Computed values

At the AM05 level, hcp cobalt [P6₃/mmc, #194] shows a V/N of 10.3 Å3/atom. Experiment gives it a volume of 11.07 Å³/atom (diffraction).
According to r²SCAN, alpha-tin (pressurized to 1 GPa) has a V/N of 34.6 Å3/atom. In the lab, Sn (Fd-3m) at ambient pressure shows a volume of 34.19 Å³/atom (diffraction).
According to GGA-PBEsol, AlScN₂ [R-3m, #166] has a V/N of 9.8 Å3/atom.
According to rigid-ion Morse (force field), diopside (CaMgSi2O6) [C2/c] (+2% biaxial strain in the (001) plane) has a V/N of 11.6 Å3/atom. Experimentally, unstrained CaMgSi2O6 (C2/c) has a volume of 10.97 Å³/atom (diffraction).
According to WC, AlTa [Cmmm, #65] has a V/N of 16.4 Å3/atom.
At the vdW-DF level, 2H-CuGaO₂ [P6₃/mmc, #194] shows a V/N of 11.9 Å3/atom. Experimentally, CuGaO2 (R-3m) has a volume of 11.32 Å³/atom (diffraction).
At the r²SCAN level, Zr₂BiKO₆ [C2/m, #12] (under biaxial strain of +0.75% in the (010) plane) shows a V/N of 18.5 Å3/atom.
At the LDA level, Sn₄Si₄C₅Ge₃ [P3m1, #156] (pressurized to 3 GPa) shows a V/N of 15.9 Å3/atom.
At the GFN1-xTB (tight binding) level, Pb₂SeTe [Pmc2₁, #26] (under biaxial strain of -1.5% in the (100) plane) shows a V/N of 28.8 Å3/atom.
According to GGA-PBEsol, W₅GeSi₂ [Ima2, #46] (under biaxial strain of -1.2% in the (100) plane) has a V/N of 14.3 Å3/atom.
According to PET-MAD-S 1.6 (machine-learned potential), Co₂Mo₂TiSi₃ [Cmcm, #63] has a V/N of 13.1 Å3/atom.
According to GGA-PBEsol, MgO [Fm-3m] has a V/N of 9.4 Å3/atom. In experiments on it, the volume is 9.34 Å³/atom (diffraction).
At the GGA-PBEsol level, Pt3PdGe2Si2 [Pm] (-0.8% uniaxial strain along [001]) shows a V/N of 15.5 Å3/atom.
At the LDA level, Mg₂SSe [R3m, #160] shows a V/N of 24.1 Å3/atom.
At the GGA-PBEsol level, Hf4Co7Ge6 [Im-3m] (+2.4% biaxial strain in the (110) plane) shows a V/N of 14.1 Å3/atom.
At the PET-OMAD-S (machine-learned potential) level, Hf₃BC₂ [I4/mmm, #139] (pressurized to 8 GPa) shows a V/N of 12.3 Å3/atom.
According to MACE-MPA-0 (machine-learned potential), SnHfPb₂Te₆ [P-3m1, #164] (pressurized to 3 GPa) (remark: doubtful: it relaxed to a cell whose proportions differ from the given one's by over 8%) has a V/N of 31.0 Å3/atom.
According to r²SCAN+D3(BJ), LiAgAuSn [F-43m] has a V/N of 17.6 Å3/atom.
According to GGA-PBEsol, Sn3Sb4 [P63/m] has a V/N of 27.6 Å3/atom.
At the GGA-PBEsol level, Al₂AgCo [P4/mmm, #123] shows a V/N of 13.6 Å3/atom.
According to GGA-PBEsol, niningerite (magnesium sulfide) (under biaxial strain of +2% in the (001) plane) has a V/N of 17.9 Å3/atom. Experimentally, unstrained MgS (Fm-3m) has a volume of 17.61 Å³/atom (diffraction).
According to SevenNet-0 (machine-learned potential), MnCuSrAs₂ [I-4m2, #119] has a V/N of 20.8 Å3/atom.
At the GGA-PBE level, Zn2SeTe [P3m1] shows a V/N of 26.6 Å3/atom.
At the optB88-vdW level, WTaSe₄ [P-6m2, #187] shows a V/N of 22.2 Å3/atom.